DFT results

compound  space group  case  functional  remark  result  experiment
BaSr3Au4Pb4  C2/m  -  vdW-DF2  -  formation energy per atom -0.67 eV atom⁻¹  -
monoclinic Pt$_{10}$CuNi  P2/m, monoclinic  -  HSE  -  calculated band gap E$_{g}$ 0.00 eV  -
CsCl-type YSb  Pm-3m  -  LAK  -  average volume per atom 28.3 Å³/atom  YSb (Fm-3m): volume = 29.28 Å³/atom (diffraction)
double perovskite LiLa$_{2}$RuO$_{6}$  -  uniaxial strain ε = -2% along [100]  PBEsol+DMFT  -  largest long-lived d-shell local moment in the paramagnetic state 2.322 μB; largest instantaneous d-shell moment m$_{inst}$ 2.644 μB  -
monoclinic Cu$_{3}$AgO$_{4}$  P2, monoclinic  -  GGA-PBEsol  doubtful: the average over energy may be far from the value at the Fermi level itself, and can even change the other way  near-Fermi-level density of states (DOS, window half-width ≈ 0.4 eV) 0.537 states/eV per atom  -
Be5STe4  Imm2  -  PET-OMat-S+D3(BJ) (machine-learned potential)  -  minimum optical phonon frequency ω$_{min}$ at the Γ point (imaginary modes negative) 68.55 cm^-1  -
Na2AgF3  P-3m1  -  WC  -  average volume per atom 13.2 Å³/atom  -
monoclinic MgCdAgInS$_{4}$  Cm, monoclinic  applied [001]–[010] shear of +3.6%  HSE  -  calculated band gap E$_{g}$ 1.55 eV  -
rhombohedral Nb$_{6}$V  R$\bar{3}$, rhombohedral  (0001)-plane biaxial strain: -0.75%  r²SCAN  -  average volume per atom 17.3 Å³/atom  -
Na2AlH5  P4/mmm  -  LDA  -  hole effective mass (harmonic mean over directions) 0.817 m0; median energy of optical transitions 6.627 eV  -
Ni2In-type MnNiSi  -  under 1.5 GPa pressure  HISS  -  near-Fermi-level density of states (DOS, window half-width ≈ 0.2 eV) 0.235 states/eV per atom; electron spin polarization in an energy window around E$_{F}$ -6.36 %; largest local magnetic moment (spin contribution) 4.155 μB  -
tetragonal Sc$_{3}$PdNi$_{2}$  P4/mmm, tetragonal  -  HSE  -  calculated band gap E$_{g}$ 0.00 eV  -
Ta4ReWMnFe  Pmm2  -  PET-OMat-S (machine-learned potential)  -  average volume per atom 15.6 Å³/atom  -
monoclinic Mg$_{2}$SnSi$_{2}$O$_{8}$  C2/m, monoclinic  keeping the Mg$_{2}$SnGe$_{2}$O$_{8}$ lattice  B3LYP  -  calculated minimum direct energy gap 5.445 eV  -
monoclinic MoRu$_{6}$  C2/m, monoclinic  (001)-plane biaxial strain: -1.6%  SevenNet-l3i5 (machine-learned potential)  -  strain energy 8.497 meV per atom; mean biaxial stress (tension positive) -6.122 GPa  -
monoclinic Sr$_{2}$MgSn$_{3}$  Cm, monoclinic  -  r2SCAN+SOC  -  average volume per atom 30.6 Å³/atom  -